At the r2SCAN level, HfVPtSe₆ (hafnium vanadium platinum selenide) (P3m1, #156) shows a magnetic moment of 0.14 μB/atom.
According to PBE, MnCdZn2O4 (P3m1) has a magnetic moment of 0.60 μB/atom.
At the PBE+U level, Na₂Mn₃GaO₈ (sodium manganese gallium oxide) (C2/c, #15) shows a magnetic moment of 0.71 μB/atom.
At the PBE level, the Zr-W-Mn-Ni compound Zr₉WMn₃Ni (P6₃/mmc, #194) shows a magnetic moment of 0.00 μB/atom.
At the PBE level, Ba2LaRuSe6 (R-3) (at 1.5 GPa) shows a magnetic moment of 0.28 μB/atom.
According to PBEsol, LiVF₄ (lithium vanadium fluoride) (I4₁md, #109) (+1.2% (100) biaxial strain) has a magnetic moment of 0.33 μB/atom.
At the PBE level, TiVO4 (I-4m2) (started as I-4m2) shows a magnetic moment of 0.17 μB/atom.
According to PBEsol, EuCo₂P₂ (europium cobalt phosphide) (I4/mmm, #139) has a magnetic moment of 1.58 μB/atom.
At the PBE level, cubic perovskite AlNdO₃ shows a magnetic moment of 0.60 μB/atom.
As measured, Fe0.25Pt0.75 (alloy, Fm-3m) has a saturation moment per atom of 0.94 μB (4.2 K, magnetization). At the r2SCAN level, L12 FePt3 (Pm-3m) (remark: not the ground state) shows a magnetic moment of 1.19 μB/atom.
At the PBEsol level, the Fe-Co compound Fe₇Co (Immm, #71) (+1% (001) biaxial strain) shows a magnetic moment of 2.22 μB/atom.
According to LDA, the Y-Ni compound YNi₅ (P6/mmm, #191) has a magnetic moment of 0.00 μB/atom.
At the rev-vdW-DF2 level, the Ti-Zn compound TiZn₂ (Fd-3m, #227) shows a magnetic moment of 0.36 μB/atom.
According to PBEsol, Hf₃CrN₄ (hafnium chromium nitride) (C2/m, #12) (lattice parameters set to Ti₃CrN₄ values) has a magnetic moment of 0.10 μB/atom.
At the PBE level, V3Pt5C2 (P4/mbm) shows a magnetic moment of 0.01 μB/atom.
According to PBE, the Fe-Co compound FeCo₉ (Amm2, #38) (pressurized to 1.5 GPa) has a magnetic moment of 1.69 μB/atom.
According to PBEsol, the Mn-Rh-Cu-Sn compound MnRhCuSn (F-43m, #216) (pressurized to 15 GPa) has a magnetic moment of 0.89 μB/atom.
According to PBE, Mn₃O₆Te (R-3, #148) (+1% (0001) biaxial strain) (remark: not the ground state) has a magnetic moment of 1.50 μB/atom.
According to r2SCAN, AgCrSnO4 (Imma) has a magnetic moment of 0.00 μB/atom.
According to PBE, CoGa (Pm-3m) (on the lattice of RuGa) has a magnetic moment of 0.16 μB/atom.
At the PBEsol level, the Co-Pd compound Co₃Pd₂ (I4/mmm, #139) (alternating spin-up and spin-down (100) planes) shows a magnetic moment of 0.00 μB/atom.
At the r2SCAN level, F₂Mn₃O₄ (Pnnm, #58) shows a magnetic moment of 1.22 μB/atom.
According to PBE, HfNbV₂O₈ (hafnium niobium vanadium oxide) (C2/m, #12) (lattice parameters set to HfNbIr₂O₈ values) has a magnetic moment of 0.25 μB/atom.
At the PBE level, LiMnS₂ (lithium manganese sulfide) (R-3m, #166) (-2.25% (10-10) biaxial strain) (remark: not the ground state) shows a magnetic moment of 1.00 μB/atom.
According to HSEsol, Ba₂RuSnO₆ (barium ruthenium tin oxide) (P4/mmm, #123) (remark: doubtful) has a magnetic moment of 0.20 μB/atom.
According to PBE, Cr₂HfZrN₄ (chromium hafnium zirconium nitride) (Cmmm, #65) (-1.5% (001) biaxial strain) has a magnetic moment of 0.71 μB/atom.
According to PBEsol, the Mn-Fe-Pt-Pd compound MnFePtPd (Cmmm, #65) (+1% (001) biaxial strain) has a magnetic moment of 1.81 μB/atom.
According to PBE+U, NaNiO₂ (sodium nickel oxide) (P-1, #2) has a magnetic moment of 0.00 μB/atom.
Measurements on CoFe (CsCl type (B2), Pm-3m) find a saturation moment per atom of 2.35 μB (atomically ordered). At the PBEsol level, the Co-Fe compound CoFe (Cmmm, #65) shows a magnetic moment of 2.17 μB/atom.
According to HSE06, CrTi₃ZrN₅ (chromium titanium zirconium nitride) (I4mm, #107) (-0.8% (001) biaxial strain) has a magnetic moment of 0.21 μB/atom.
According to PBE, the Ru-Co-Ni compound Ru₂Co₃Ni₃ (P-4m2, #115) (lattice parameters set to Fe₂Co₃Ni₃ values) has a magnetic moment of 0.82 μB/atom.
According to r2SCAN, Fe2PtPd (Pmmm) (on the lattice of Fe2PtNi) has a magnetic moment of 1.66 μB/atom.